Calculations on hexagonal AlNb2 (space group #194) with DFT-PBE (remark: doubtful: it includes the strain energy of another functional's geometry) yield a formation energy from the elements of -0.19 eV per atom.

With PBE+U, we obtain for trigonal V2Mo4TlO17 (space group #164) a magnetic moment per atom of 0.04 Bohr magnetons per atom.

With HSE06@PBE, we obtain for a 2D form of ordered GaTe0.5Se0.5 a calculated band gap E_g of 1.94 eV.

With DFT-PBE, we obtain for CoNiO2 (space group R-3m) (-2.4% biaxial strain in the (11-20) plane) an a-axis length of 2.887 Å, a c-axis length of 14.78 Å, a density of 6.791 g/cm^3, an average nearest-neighbor distance of 2.050 Å, a shortest Co–neighbor distance in the first coordination shell of 2.047 Å and a longest Co bond length in the first coordination shell of 2.135 Å.

With MACE-MPA-0 (machine-learned potential), we obtain for Hf2ZrNiSi4 (space group Pm) (+2% uniaxial strain along [010]) an E_strain of 2.893 meV per atom and a stress along the uniaxial loading direction (positive for tension) of 2.818 GPa.

With r2SCAN+rVV10, we obtain for trigonal SnZn2SeTe2 (space group #156) (remark: doubtful: it includes the strain energy of another functional's geometry) a formation energy from the elements of -0.32 eV per atom.

Calculations on rhombohedral GeIn2S2Te2 (space group #160) with rVV10 yield a DOS near E_F (about ±0.2 eV) of 0.591 states/eV per atom.

When unstrained YFeO3 (Pnma) is measured, the volume is 11.19 Å³/atom (diffraction). Calculations on YFeO3 (space group P63/mmc) (+4.5% biaxial strain in the (0001) plane) with DFT (LDA) (remark: not the ground state; doubtful) yield a mean atomic volume of 12.0 Å³/atom.